{"compound": "Ga₃PAs₂", "space_group": "I4̄m2, tetragonal", "system": "at the lattice parameters of In₃PAs₂", "method": "GFN1-xTB (tight binding)", "bulk modulus [GPa]": 27}
{"compound": "Sr₂ZrNbO₆ (strontium zirconium niobium oxide)", "space_group": "P4/mmm, tetragonal", "method": "MACE-MPA-0 (machine-learned potential)", "shear modulus (Hill average) [GPa]": 77.58, "Young's modulus (Hill average) [GPa]": 200.2, "Poisson's ratio (Hill average)": 0.290, "longitudinal speed of sound in a polycrystal [km/s]": 7.016, "transverse speed of sound in a polycrystal [km/s]": 3.816, "elastic Debye temperature [K]": 523.5}
{"compound": "RbLiCoO₂ (rubidium lithium cobalt oxide)", "space_group": "Cccm, orthorhombic", "method": "PBE+U", "magnetic moment [μB/atom]": 0.00}
{"compound": "SnS₂ (tin(IV) sulfide)", "system": "2D form, uniaxial strain of -0.8% parallel to the shortest primitive vector", "method": "PBEsol", "energy relative to the unstrained cell [meV/atom]": 0.667, "uniaxial stress, positive in tension [N/m]": -0.586}
{"compound": "rhombohedral aluminium carbide", "system": "+1% uniaxial deformation along [0001]", "method": "PBE", "lattice constant a [Å]": 3.352, "lattice constant c [Å]": 25.38, "density [g/cm³]": 2.904, "mean distance to the nearest neighbour [Å]": 1.984, "shortest distance from C to its first shell of neighbours [Å]": 1.943, "longest distance from C to its first shell of neighbours [Å]": 2.208, "experiment": "unstrained Al4C3 (9R, R-3m): a = 3.33, c = 24.89 Å (X-ray diffraction); unstrained Al4C3 (R-3m): density 2.99 g/cm³ (theoretical density)"}
{"compound": "LiBaAs (lithium barium arsenide)", "space_group": "P6̄m2, hexagonal", "method": "rSCAN", "calculated smallest direct gap [eV]": 0.904}
{"compound": "NaSr2AsCl2", "space_group": "P-6m2", "method": "PBE", "remark": "doubtful: the gap is so narrow that the bands may be inverted", "electron effective mass [m_e]": 0.18}
{"compound": "Ga₃Al₃PAs₅", "space_group": "P3m1, trigonal", "method": "LDA", "volume [Å³/atom]": 21.9}
{"compound": "2H-WSe2", "space_group": "P63/mmc", "system": "at 1.5 GPa", "method": "GFN1-xTB (tight binding)", "volume [Å³/atom]": 18.3, "experiment": "WSe2 (P63/mmc) at ambient pressure: volume 20.26 Å³/atom (diffraction)"}
{"compound": "ordered In₀.₂₅Ga₀.₇₅Te₀.₃₇₅Se₀.₆₂₅", "space_group": "P3m1, trigonal", "method": "r2SCAN+D3(BJ)", "electron effective mass [m_e]": 0.13}
{"compound": "Hg3Ni2Sb3", "space_group": "Pn-3m", "method": "PBE", "lattice constant a [Å]": 7.013}
{"compound": "ordered WS₁.₅Te₀.₅", "space_group": "Imm2, orthorhombic", "system": "+0.5% uniaxial deformation along [100]", "method": "rev-vdW-DF2", "energy relative to the unstrained cell [meV/atom]": 0.302, "uniaxial stress, positive in tension [GPa]": 0.953}